DFT results

Crystal  Symmetry  Case  Functional  Volume per atom [Å³/atom]  expt.
A-type Ce2O3  -  (11-20) plane strained biaxially by -1.5%  SevenNet-l3i5 (machine-learned potential)  15  unstrained Ce2O3 (P321): volume 15.80 Å³/atom (diffraction)
Cs3TaS4  I-42m  -  rSCAN  46  Cs3TaS4 (Pnma): volume 35.46 Å³/atom (153 K, diffraction)
Au2HgSiS2Se2  Fmm2  -  PBEsol  23  -
V5MnSi2  P-4m2  -  PET-MAD-S 1.6 (machine-learned potential)  12  -
alpha-CO  -  -  LDA  15  -
BaAg2SiTe3Se  Cmm2  -  MACE-MPA-0+D3(BJ) (machine-learned potential)  29  -
RbVN2  Fd-3m  -  PET-OMat-S+D3(BJ) (machine-learned potential)  18  -
COS  R3m  P = 1.5 GPa  rev-vdW-DF2  18  -
CsSrCO3F  P-6m2  -2% biaxial strain in the (11-20) plane  HSE06  17  -
Fe3PtCo4  P4/mmm  -  PBEsol  11  -
Ni2P  P42/mnm  -  MACE-MPA-0 (machine-learned potential)  14  Ni2P (P-62m): volume 11.17 Å³/atom (diffraction)
AuCo2Sn2  Pmma  -  PET-OMat-S (machine-learned potential)  17  -
PbSn4HgSe6  P2/m  (010) plane strained biaxially by +2%  r²SCAN  28  -
CO2  Cmce  P = 0.5 GPa  rVV10  13  CO2 (Pa-3) at ambient pressure: volume 14.82 Å³/atom (150 K, diffraction)
Cd4AtI7  Cm  -  LDA  35  -
C10H12Sb2O4  P-1  -  r²SCAN+D3(BJ)  12  -